1. Sc5Ga3 [P63/mcm, no. 193]: r2SCAN volume 21.0 A^3/atom
2. CuHg(SeO3)2 [P21/c, no. 14]: B3LYP (remark: it relaxed far from the starting structure) unit cell dimension a 7.520 Å, b 11.878 Å, cell length c 8.098 Å, lattice angle β 98.23 degrees
3. InPS4 [I-4, no. 82]: PBEsol volume 23.9 A^3/atom; vs measured: volume 23.87 Å³/atom (diffraction)
4. alpha-gallium mononitride: rVV10 unit cell dimension a 3.236 Å, cell length c 5.280 Å; vs measured: a = 3.189, c = 5.182 Å (hexagonal, 300 K)